Calculated properties

WB<sub>2</sub> (R-3m) by DFT-r2SCAN → volume 9.3 Å³ per atom [experiment: WB2 (P6/mmm): volume 8.03 Å³/atom (diffraction)]
LiSi<sub>2</sub>BO<sub>6</sub> (I-42d) by DFT-r2SCAN → volume 10.4 Å³ per atom [experiment: LiSi2BO6 (P21): volume 11.12 Å³/atom (diffraction)]
RbNbO<sub>3</sub> (P4<sub>2</sub>/m) by DFT-r2SCAN → volume 17.2 Å³ per atom [experiment: RbNbO3 (P-1): volume 17.24 Å³/atom (diffraction)]
Ca<sub>4</sub>Bi<sub>2</sub>O (Pnma) by DFT-r2SCAN → volume 28.3 Å³ per atom
Cs<sub>20</sub>As<sub>4</sub>PoS<sub>15</sub>F<sub>8</sub> (Cm) by HSEsol → volume 35.7 Å³ per atom
Ti<sub>4</sub>WGe<sub>5</sub>Sb<sub>5</sub> (P4/nmm) by DFT-r2SCAN → volume 18.6 Å³ per atom
Pt<sub>2</sub>Bi<sub>3</sub> (R-3) by DFT-r2SCAN → volume 25.5 Å³ per atom
TaNbC (Pmc2<sub>1</sub>) by DFT-r2SCAN → volume 13.9 Å³ per atom
Y4Pt9Al24 (C2/m) by DFT-r2SCAN → volume 16.9 Å³ per atom
Ti<sub>16</sub>Ge<sub>8</sub>O<sub>47</sub>Se (P1), no spin by DFT-HSE06 → volume 19.7 Å³ per atom
Pd<sub>3</sub>Pt<sub>3</sub>Sn<sub>2</sub>Si (P-62m) by DFT-r2SCAN → volume 16.3 Å³ per atom
L12 Mn<sub>3</sub>Ge by DFT-r2SCAN → volume 13.8 Å³ per atom